Calculated properties

We ran LDA on Ru$_{8}$Si [No. 139] and found that its density of states within about 0.2 eV of the Fermi energy is 0.933 states/eV per atom. In experiments on Se (hexagonal tellurium structure) at ambient pressure, the band gap is 1.8 eV (298 K). We ran LDA on Se [No. 67] (at 6 gigapascals) and found that its theoretical energy gap is 0.00 eV. When Au4Si2TeSe5 [Cm] is calculated with PBEsol, the min. optical phonon freq. at Γ (imag. as negative) is 25.10 cm⁻¹. In the lab, Se2W (single layer, P63/mmc) shows a hole mass of 0.54 m_e (monolayer, film, ARPES). We ran r²SCAN+D3(BJ) on Se$_{2}$W [No. 187] (at 2 gigapascals) and found that its directionally averaged hole effective mass (harmonic mean) is 1.013 m_e. When Au$_{4}$Cr [No. 12] is calculated with PBEsol, the net magnetization is 0.00 μ_B/atom. When BiO$_{10}$Sb$_{2}$Ta [No. 8] (at 8 gigapascals) is calculated with PBEsol (remark: doubtful), the directionally averaged hole effective mass (harmonic mean) is 1.832 m_e. We ran PET-MAD-S 1.6 (machine-learned potential) on BaSrAu2S2Cl2 [P4mm] and found that its average volume per atom is 24.6 A^3/atom. When MnNbNi$_{2}$ [No. 139] is calculated with r²SCAN, the net magnetization is 0.70 μ_B/atom. When Hg$_{3}$Se$_{5}$TeZn$_{3}$ [No. 12] is calculated with r²SCAN, the average volume per atom is 23.0 A^3/atom. When ordered Na$_{0.8}$K$_{0.2}$I [No. 166] is calculated with PBEsol, the average volume per atom is 34.7 A^3/atom. When AlLaPd [No. 62] (lattice fixed to that of GdPdAl) is calculated with HSE06, the density of states within about 0.4 eV of the Fermi energy is 0.303 states/eV per atom. We ran HSE06 on AgClSrTe [No. 129] and found that its unit cell dimension a is 4.654 Å, its lattice parameter c is 10.02 Å, its density is 5.488 g/cm^3 and its mean nearest-neighbour (NN) spacing is 2.932 Å. When Fe$_{3}$Mn$_{2}$Pd$_{3}$ [No. 47] (under biaxial strain of -0.8% in the (001) plane) is calculated with PBEsol (remark: not the ground state), the theoretical energy gap is 0.00 eV. When Mg$_{2}$SSe$_{3}$Zn$_{2}$ [No. 113] is calculated with MS-B86bl, the theoretical energy gap is 2.37 eV. As measured, Cd3O8P2 (P21/c) has a density of 5.17 g/cm³. When Cd$_{3}$O$_{8}$P$_{2}$ [No. 2] is calculated with r²SCAN, the density is 5.100 g/cm^3, the mean nearest-neighbour (NN) spacing is 1.699 Å, the unit cell dimension a is 5.249 Å, the cell parameter along the b axis is 5.335 Å, the lattice parameter c is 6.876 Å and the average nearest-neighbor distance at the 4-coordinate Cd site is 2.244 Å. When Fe3Al2 [Fdd2] (-1.6% biaxial strain in the (010) plane) is calculated with PBEsol, the net magnetization is 1.16 μ_B/atom. We ran r²SCAN-L on SrMg2P2O8 [R3m] and found that its theoretical minimum direct energy gap is 4.204 eV. We ran r²SCAN on AlAs$_{6}$Ga$_{6}$Sb [No. 160] and found that its average volume per atom is 23.6 A^3/atom. We ran rev-vdW-DF2 on Hf$_{3}$S$_{4}$Te$_{2}$ [No. 164] and found that its average volume per atom is 24.5 A^3/atom. When MoSSe$_{3}$Ta [No. 156] is calculated with HSE06, the density of states within about 0.2 eV of the Fermi energy is 0.352 states/eV per atom. We ran r²SCAN on Pt4In3Al [I4/mmm] (remark: without LO-TO splitting) and found that its highest phonon wavenumber at q = 0 (without LO–TO splitting) is 233 cm⁻¹. When C$_{2}$Hf$_{2}$SSeZr$_{2}$ [No. 156] (ordered, space group P3m1, 37% unlike pairs) is calculated with r²SCAN, the theoretical energy gap is 0.00 eV. When InBi [P4/nmm] (+4.5% biaxial strain in the (100) plane, other dimensions held) is calculated with r²SCAN (remark: doubtful), the average Fermi velocity is 4.874 10⁵ m/s. When Mn2Pt3Ni3 [Cm] is calculated with HSE06 (remark: not the ground state), the average volume per atom is 13.9 A^3/atom. We ran BLYP on B$_{4}$UW [No. 65] and found that its density of states within about 0.4 eV of the Fermi energy is 0.807 states/eV per atom and its spin polarization near E$_{F}$ is 18.00 %. When Ge$_{2}$O$_{7}$Sr$_{3}$ [No. 139] (under uniaxial strain of -1.5% in the [110] direction) is calculated with r²SCAN, the electron effective mass m* is 0.37 m_e. We ran vdW-DF-cx on Mo$_{4}$Ru$_{3}$ [No. 139] and found that its theoretical energy gap is 0.00 eV. When BaCdBiF [P4/nmm] is calculated with r²SCAN, the Hill shear modulus is 19.19 GPa, the E$_{Hill}$ is 49.63 GPa, the elastic modulus C$_{11}$ is 87.91 GPa, the elastic modulus C$_{12}$ is 18.62 GPa and the elastic modulus C$_{13}$ is 29.02 GPa. We ran HSE06 on Al$_{4}$BaPbS$_{8}$ [No. 89] and found that its theoretical minimum direct energy gap is 4.170 eV. We ran MACE-MPA-0 (machine-learned potential) on PtCoGeSi [P4mm] (on the lattice of PtTiGeSi) and found that its B$_{0}$ is 87 GPa. We ran LDA on Bi$_{2}$GaIn$_{2}$P [No. 119] (lattice fixed to that of In$_{2}$GaPSb$_{2}$) and found that its B$_{0}$ is 65 GPa. When Pt$_{2}$Sn$_{5}$ [No. 166] is calculated with HSE06, the formation energy from the elements is -0.38 eV/atom.